{"compound": "ZnMgO2", "space_group": "P3m1", "system": "under 5 GPa", "method": "HSE06+D3(BJ)-ATM", "calculated smallest direct gap [eV]": 3.540, "measured": "ZnMgO2 (alloy, P63mc): band gap = 4.5 eV (film)"}
{"compound": "hafnium titanate (HfTiO4)", "space_group": "P21/c", "method": "GGA-PBEsol", "calculated smallest direct gap [eV]": 2.150}
{"compound": "HfSnS4", "space_group": "Imma", "system": "-0.75% biaxial strain in the (010) plane", "method": "PBE0@PBE", "calculated smallest direct gap [eV]": 1.609}
{"compound": "tungsten(IV) sulfide (WS2)", "system": "two-dimensional crystal", "method": "GGA-PBE", "calculated smallest direct gap [eV]": 1.814}
{"compound": "FeS2", "space_group": "Pnnm", "system": "on the lattice of FeSe2", "method": "DFT-LDA", "calculated smallest direct gap [eV]": 0.497}
{"compound": "c-hafnium(IV) oxide", "method": "PW91", "calculated smallest direct gap [eV]": 3.759, "measured": "HfO2 (phase not stated): smallest direct gap = 5.9 eV"}
{"compound": "NaMgAs", "space_group": "P4/nmm", "system": "-0.5% uniaxial strain along [100]", "method": "GW (G0W0 from PBE)", "calculated smallest direct gap [eV]": 1.859}
{"compound": "WHfO5", "space_group": "Pmn21", "system": "under 2.5 GPa", "method": "GGA-PBE", "calculated smallest direct gap [eV]": 0.935}
{"compound": "Sn2HfS5Se", "system": "two-dimensional crystal, under an in-plane biaxial strain of +2.4%", "method": "WC", "calculated smallest direct gap [eV]": 0.805}
{"compound": "titanium(IV) oxide (TiO2)", "space_group": "P3121", "system": "in the SnO2 lattice", "method": "GLLB-SC", "calculated smallest direct gap [eV]": 6.181, "measured": "unstrained TiO2 (anatase, I41/amd): smallest direct gap = 3.98 eV (experiment quoted from earlier work)"}
{"compound": "SnSi3O8", "space_group": "C2", "system": "+1.5% biaxial strain in the (001) plane", "method": "GGA-PBE", "calculated smallest direct gap [eV]": 3.665}
{"compound": "BaAl2ZrO6", "space_group": "P21/m", "method": "HSE06@PBE", "calculated smallest direct gap [eV]": 4.419}
{"compound": "NaNbO3", "space_group": "P4/mbm", "system": "at 8 GPa", "method": "r²SCAN+SOC", "calculated smallest direct gap [eV]": 2.642, "measured": "NaNbO3 (Pbcm) at ambient pressure: smallest direct gap = 4.45 eV (295 K, spectroscopic ellipsometry)"}
{"compound": "diantimony triselenide (Sb2Se3)", "space_group": "Pnma", "system": "(100) in-plane biaxial strain of -1%", "method": "PBE0@PBE", "calculated smallest direct gap [eV]": 1.844, "measured": "unstrained Sb2Se3 (orthorhombic, Pnma): smallest direct gap = 1.17 eV (298 K)"}
{"compound": "Ge4N4OS", "space_group": "Cm", "system": "-1% biaxial strain in the (001) plane", "method": "vdW-DF-cx", "calculated smallest direct gap [eV]": 2.995}
{"compound": "Ge2SiN4", "space_group": "Cc", "system": "-4.5% biaxial strain in the (010) plane, other dimensions held", "method": "PBE0@PBE", "calculated smallest direct gap [eV]": 5.403}
{"compound": "ScSbTe3", "system": "two-dimensional crystal", "method": "GGA-PBEsol", "remark": "doubtful", "calculated smallest direct gap [eV]": 0.924}
{"compound": "GeSiO4", "space_group": "Pmmm", "method": "HSE", "calculated smallest direct gap [eV]": 5.067}
{"compound": "Sn4S7Se", "space_group": "R3m", "system": "uniaxial strain ∥ [1-100]: +1.5%", "method": "PBE0@PBE", "calculated smallest direct gap [eV]": 2.424}
{"compound": "GeSiC2", "space_group": "P-6m2", "method": "PBE0", "calculated smallest direct gap [eV]": 3.114}
{"compound": "AlGaInN3", "space_group": "Cm", "method": "GGA-PBE", "calculated smallest direct gap [eV]": 1.298}
{"compound": "Pb3TiZr2O9", "space_group": "Cmmm", "method": "LAK", "calculated smallest direct gap [eV]": 3.189}
{"compound": "YRbOS", "space_group": "Pmm2", "method": "GGA-PBEsol", "calculated smallest direct gap [eV]": 1.413}
{"compound": "Ge2ZnO3", "space_group": "P4mm", "system": "on the lattice of Sn2ZnO3", "method": "DFT-LDA", "calculated smallest direct gap [eV]": 1.535}